DFT results

- beta-AlF6K3 (I4/m): PBE0 volume per atom 15.5 A^3/atom
- tetragonal MnO4Pb2 (P-42_1c): PBE+U a-axis lattice constant 13.107 angstrom, lattice constant c 5.232 angstrom [experiment: a = 12.773, c = 5.142 Å (diffraction)]